First-principles data

Task: estimate the HISS+SOC result for V₃ZrC₄ (space group Pm3̄m, No. 221) (remark: without LO-TO splitting).
Answer: highest Γ-point phonon frequency 863 cm⁻¹

Q: What does LDA give for Al₈Ti₃Y (space group R3m, No. 160)?
A: The V/N is 16 Å3/atom.

Q: What does PBEsol give for RhCoNb₁₀ (space group C2/m, No. 12) (under biaxial strain of -3% in the (100) plane)?
A: The near-Fermi-level density of states (DOS, window half-width ≈ 0.4 eV) is 0.871 states/eV per atom, the ΔE vs. the undeformed cell is 26.56 meV per atom and the mean in-plane stress σ_∥ (positive = tensile) is -8.498 GPa.

Task: estimate the SCAN+rVV10 result for MoWSnS₆ (space group Cm, No. 8) (remark: doubtful).
Answer: hole effective mass (harmonic mean over directions) 3.172 m₀

Q: What does HSE06 give for NbLaO₄ (space group P4/nbm, No. 125)?
A: The formation energy per atom is -3.2 eV/atom.

Q: What does MACE-MPA-0 (machine-learned potential) give for GeNi₃Si₂ (space group P4mm, No. 99) (remark: without LO-TO splitting)?
A: The highest Γ-point phonon frequency is 327 cm⁻¹.

Task: estimate the vdW-DF3-opt2 result for SnPtMg₂ (space group P4/mmm, No. 123).
Answer: V/N 19 Å3/atom

Task: estimate the PBEsol+DMFT result for MnYSi (space group P4/nmm, No. 129) (at the lattice parameters of LaMnSi).
Answer: largest local d moment surviving at long times in the paramagnet 2.394 μB and largest instantaneous d-electron local moment 2.906 μB

Task: estimate the PBEsol result for Pt3Pd3Ge2Si (space group Amm2).
Answer: near-Fermi-level density of states (DOS, window half-width ≈ 0.2 eV) 0.257 states/eV per atom, Hill-averaged shear modulus G_H 52.76 GPa, Hill-averaged Young's modulus 145.8 GPa, polycrystalline Poisson's ratio ν (Hill average) 0.382, polycrystalline longitudinal sound velocity 4.507 km s⁻¹ and transverse sound velocity v_t of the polycrystalline aggregate 1.970 km s⁻¹

Task: estimate the HSE06 result for Al₂BiLaO₆ (space group R3, No. 146).
Answer: V/N 11 Å3/atom

Q: What does PBEsol give for RhV (space group Cmmm, No. 65)?
A: The formation energy per atom is -0.4 eV/atom.

Q: What does r2SCAN0 give for Ga4Al3NAs6 (space group R3m)?
A: The computed lowest direct bandgap is 1.283 eV.

Q: What does MACE-MPA-0 (machine-learned potential) give for PtCaSi₂ (space group P6₃/mmc, No. 194)?
A: The elastic modulus C44 is 36.67 GPa, the polycrystalline Poisson's ratio ν (Hill average) is 0.303, the polycrystalline longitudinal sound velocity is 4.255 km s⁻¹, the transverse sound velocity v_t of the polycrystalline aggregate is 2.262 km s⁻¹ and the elastic-constant Debye temperature T_D is 284.0 K.

Task: estimate the LDA result for CrC (space group Fm-3m) (+0.8% biaxial strain in the (110) plane) (remark: doubtful).
Answer: ΔE vs. the undeformed cell 1.875 meV per atom and mean in-plane stress σ_∥ (positive = tensile) 4.925 GPa

Task: estimate the HSE06 result for MgCdB4C4 (space group P2/m).
Answer: conduction-band effective mass 0.52 m₀

Q: What does PBEsol give for PbSWO6 (space group P3) (on the lattice of BaSWO6)?
A: The average nearest-neighbour interatomic distance is 1.741 Å and the average of the 9 shortest interatomic distances from the Pb site is 2.843 Å.

Q: What does LDA give for GaAlNAs (space group P2221) (+2% biaxial strain in the (010) plane) (remark: doubtful: the average over energy may be far from the value at the Fermi level itself, and can even change the other way)?
A: The near-Fermi-level density of states (DOS, window half-width ≈ 0.2 eV) is 0.165 states/eV per atom.

Task: estimate the r²SCAN result for Sc₂CaSrP₂O₂ (space group Pm, No. 6) (remark: doubtful: the cell and its end members may not have kept one structure).
Answer: ΔH_mix relative to SrScPO (Pmc21) and CaScPO (Pmc21) 23.45 meV per atom

Task: estimate the HSE12+SOC result for In₃Nb₂HfTi₆ (space group Cmmm, No. 65) (under biaxial strain of +1.2% in the (001) plane).
Answer: V/N 19 Å3/atom

Task: estimate the mBEEF result for AgCd₅ (space group P6̄m2, No. 187).
Answer: computed VBM–CBM gap 0.0 eV

Task: estimate the HSE06 result for Al₂Ga₃AsSb₄ (space group R3m, No. 160) (uniaxially strained by -1.6% along [0001]).
Answer: computed VBM–CBM gap 0.2 eV

Measurements on ZnS (P63mc) find a volume of 19.78 Å³/atom (16-layer polytype, diffraction).
Q: What does r2SCAN+D3(BJ)-ATM give for ZnS (space group P6₃mc, No. 186)?
A: The V/N is 19 Å3/atom.

Task: estimate the PBEsol result for Al₆Rh₃Ni (space group Amm2, No. 38) (remark: doubtful: the cell and its end members may not have kept one structure).
Answer: ΔH_mix relative to Ni₂Al₃ (I4/mmm) and Rh₂Al₃ (I4/mmm) 6.032 meV per atom

Task: estimate the r2SCANh result for TiZrTe₄Br₄ (space group C2, No. 5).
Answer: computed lowest direct bandgap 0.933 eV

Task: estimate the r²SCAN result for ScAlCO (space group P63mc).
Answer: lowest zone-center optical phonon frequency (negative if imaginary) 128.0 cm⁻¹, direction-averaged lattice contribution to the thermal conductivity at 300 K 26.95 W/m·K, phonon thermal conductivity perpendicular to the c-axis at 300 K 28.44 W/m·K, lattice thermal conductivity in the c direction at 300 K 23.95 W/m·K and Tr(κ_L)/3 at 300 K with zero isotopic mass variance 26.97 W/m·K

Q: What does MACE-MPA-0 (machine-learned potential) give for La2RuSe (space group P4/mmm)?
A: The V/N is 27 Å3/atom.

Experiment gives FePt (P4/mmm) an ordered moment of 2.8 μB (for Fe, by neutron diffraction, on a bulk sample).
Task: estimate the HSE06 result for L10 FePt (space group P4/mmm).
Answer: near-Fermi-level density of states (DOS, window half-width ≈ 0.2 eV) 0.425 states/eV per atom, electron spin polarization in an energy window around E_F -49.62 % and highest spin magnetic moment among all atomic sites 3.515 μB

Task: estimate the r²SCAN result for GaSr₂O₃H (space group I4mm, No. 107).
Answer: ρ 5.114 g/cm3, average nearest-neighbour interatomic distance 2.169 Å, a 3.850 Å, lattice parameter c 12.88 Å and average of the 5 shortest interatomic distances from the Ga site 1.943 Å

Q: What does rev-vdW-DF2 give for In₂BiSbTe₆ (space group Pm, No. 6) (remark: doubtful: it includes the strain energy of another functional's geometry)?
A: The formation energy per atom is -0.2 eV/atom.

Q: What does r²SCAN give for AgCoHf₄ (space group P4/mmm, No. 123)?
A: The a is 3.180 Å, the lattice parameter c is 11.36 Å, the ρ is 12.74 g/cm3, the average nearest-neighbour interatomic distance is 2.884 Å and the average distance between Ag and its 12 nearest neighbours is 3.062 Å.

Task: estimate the optB88-vdW result for HfZr2BC (space group C2/c).
Answer: formation energy per atom -0.6 eV/atom

Q: What does PBEsol give for AlIn₃P₂As₂ (space group Amm2, No. 38) (uniaxially strained by +1.5% along [001])?
A: The lowest zone-center optical phonon frequency (negative if imaginary) is 43.14 cm⁻¹.